Computed values

crystal; space group; case; experiment; method; remark; energy of formation [eV/atom]
Sc2CuGa8; P4/mmm; -; -; PBEsol; doubtful: it includes the strain energy of another functional's geometry; -0.4
chromium sulfide bromide; #59; -; -; PBE; doubtful: it includes the strain energy of another functional's geometry; -0.9
ordered Li₂Sn₀.₅Si₀.₅P₂; #38; -; -; PBE+D3(BJ); -; -0.2
inverse spinel magnesium gallate; #74; -; -; PBE; doubtful: it includes the strain energy of another functional's geometry; -2.1
S₄SnZr; -; sheet; -; MACE-MPA-0 (machine-learned potential); -; -0.9
Ca₃Cl₂Ga₂O₅; #139; -; -; PBE+D3(BJ); -; -2.5
niobium phosphide; #225; -; -; PBEsol; -; -0.7
AlPTe₄; #23; -; -; LDA; doubtful: it includes the strain energy of another functional's geometry; 0.0
Bi₂NPSr₄; #38; -; -; MACE-MPA-0 (machine-learned potential); -; -0.7
CaP₂Pd₂; #139; -; -; PBEsol; -; -0.9
C₃Ge₃Pb₄Sn₂; #156; -; -; LDA; -; 0.9
C₄HfNbTa₂V₂; #6; -; -; revTPSS; -; -0.6
Cr2Co4Ta2Si7; I4/mmm; -; -; PBE; -; -0.5
BaLu₂Ta; #187; -; -; PBEsol; -; 0.4
Al3As2Sb; I-4m2; -; -; PET-OMAD-S (machine-learned potential); -; -0.3
Ni3Sn2Bi2; C2/m; -; -; PET-OMat-S (machine-learned potential); -; -0.1
ordered InSe₀.₅S₀.₅; #187; -; -; PBE+D3(BJ); -; -0.5
N₃NbTa₂; #44; Imm2 configuration, 42% heteroatomic pairs; -; r2SCAN; doubtful: it includes the strain energy of another functional's geometry; -1.3
LiGaC; P63/mmc; -; -; MACE-MPA-0 (machine-learned potential); -; 0.2
ordered Hg₀.₅Cd₀.₅S₀.₇₅Se₀.₂₅; #156; -; -; PET-OMAD-S (machine-learned potential); -; -0.4
O₆SnSr₂Ta; #123; -; -; PBE; -; -2.5
barium manganese arsenide; #139; ferromagnetic configuration; -; rSCAN; doubtful: it includes the strain energy of another functional's geometry; -0.7
TaTiS2Se2; P-6m2; -; -; r2SCAN; doubtful: it includes the strain energy of another functional's geometry; -1.1
ordered Hf₀.₅Zr₀.₅S₂; #11; -; -; PET-OMat-S (machine-learned potential); -; -1.5
TaNb; Pm-3m; -; -; PBEsol; doubtful: it includes the strain energy of another functional's geometry; 0.0
CaNTe3; R-3; -; -; vdW-DF-cx; doubtful: it includes the strain energy of another functional's geometry; -0.2
silica; #141; -; SiO2 (alpha, P3121): formation enthalpy = -910.94 kJ/mol (298 K); LDA; doubtful: it includes the strain energy of another functional's geometry; -3.2
Bi₂GeTe₄; #160; -; Bi2GeTe4 (R-3m): formation enthalpy = -149.8 kJ/mol (powder, 298 K, EMF of concentration cells); rev-vdW-DF2; doubtful: it includes the strain energy of another functional's geometry; -0.2
ordered Ga₀.₂₅Al₀.₇₅As; #8; Cm configuration, 46% heteroatomic pairs; -; PBEsol; -; -0.4
P4S3Se3; Cm; -; -; r2SCAN; doubtful: it includes the strain energy of another functional's geometry; 0.0
ordered AlSe₀.₂₅S₀.₇₅; #164; P3̄m1 configuration, 0% heteroatomic pairs; -; PBE+D3(BJ); -; -0.9
Hf₂Ni; #140; -; -; PET-OMat-S (machine-learned potential); -; -0.3